compound, space group, functional, result, measured
Cd3AsI3, "Pmm2, #25", r2SCAN+rVV10, theoretical lowest direct bandgap 1.43 eV, -
MgB2C2, "Pnnm, #58", HSE, theoretical lowest direct bandgap 2.62 eV, -
LiMnO2, "P2_1/c, #14", HSE, theoretical lowest direct bandgap 3.15 eV, -
HfI2Br, "Amm2, #38", PBE0, theoretical lowest direct bandgap 1.72 eV; calculated density 4.77 g/cc, -
CmTeCl, P4/nmm, r2SCAN+rVV10, theoretical lowest direct bandgap 0.55 eV, -
vacancy-ordered double perovskite Cs2PdBr6, -, HSE, theoretical lowest direct bandgap 1.53 eV, -
Mg7Al2O10, "C2/m, #12", r2SCANh, theoretical lowest direct bandgap 5.75 eV; calculated density 3.65 g/cc, -
KFe2Se3, "Cmcm, #63", r²SCAN, theoretical lowest direct bandgap 1.27 eV, -
NO2I, "P2_1/m, #11", HSE, theoretical lowest direct bandgap 2.98 eV, -
RbAgF4, I4/mcm, PBE0, theoretical lowest direct bandgap 5.06 eV; calculated density 3.86 g/cc; decomposition energy (negative if stable) -84 meV/atom, -
matlockite-type BiOBr, -, HSE, theoretical lowest direct bandgap 3.27 eV, "smallest direct gap = 3.0 eV (293 K, optical absorption)"
Na2NiTcO4, "P2/m, #10", r2SCAN+U, theoretical lowest direct bandgap 1.65 eV, -
PtGe2I6, "Fdd2, #43", HSE, theoretical lowest direct bandgap 0.95 eV, -
Mg3Cd3(BO3)4, "R3, #146", r2SCANh, theoretical lowest direct bandgap 4.05 eV; calculated density 4.25 g/cc, -
perovskite YScO3, -, r2SCANh, theoretical lowest direct bandgap 6.04 eV; calculated density 4.96 g/cc, "density = 4.931 g/cm³ (perovskite, from unit-cell volume)"
BaCd2WO6, "R3, #146", PBE0, theoretical lowest direct bandgap 4.79 eV; calculated density 7.70 g/cc, -
AgHgSI, "P2_12_12_1, #19", HSE, theoretical lowest direct bandgap 2.47 eV, -
CaGa2O4, Pmmn, r2SCAN+rVV10, theoretical lowest direct bandgap 4.15 eV, -
K7I5, "C2/m, #12", HSEsol, theoretical lowest direct bandgap 1.10 eV; calculated density 2.60 g/cc; decomposition energy (negative if stable) 109 meV/atom, -
K2Ge2O5, R3, r²SCAN, theoretical lowest direct bandgap 3.98 eV, -
Cu2ZrF6, "P-31m, #162", HSE06+D3, theoretical lowest direct bandgap 3.12 eV; calculated density 4.64 g/cc; decomposition energy (negative if stable) 179 meV/atom, -
MnFeF5, C2/c, r2SCAN+U, theoretical lowest direct bandgap 2.14 eV, -
RuSi2BP5, "P1, #1", GGA-PBE, theoretical lowest direct bandgap 1.69 eV, -
hexagonal ZnIn2S4, "P-3m1, #164", HSE, theoretical lowest direct bandgap 1.03 eV, "ZnIn2S4 (hexagonal, P63mc): band gap = 2.4 eV (powder, UV-vis diffuse reflectance)"